r2SCAN+rVV10 gives In3AsS2 (#71) an atomic volume of 22.1 A^3/atom.

r2SCAN+D4 gives Bi2Sb2Se3 (#166) an atomic volume of 29.5 A^3/atom.

HSE06+D3 predicts that Bi2OSe2 (P4/nmm) has an atomic volume of 22.9 A^3/atom.

In the lab, Na2In2GeS6 (Cc) shows a volume of 25.07 Å³/atom (293 K, diffraction). r2SCAN+rVV10 predicts that Na2In2GeS6 (#9) has an atomic volume of 25.0 A^3/atom.